Calculated properties

With DFT-PBEsol, we obtain for lithium barium sulfide (Li2BaS2) (space group P-3m1) a mean atomic volume of 22.1 Å³ per atom.
With rVV10, we obtain for LiO2Cl (space group Cmcm) a mean atomic volume of 13.9 Å³ per atom. In experiments on LiO2Cl (P42/ncm), the volume is 14.35 Å³/atom (293 K, diffraction).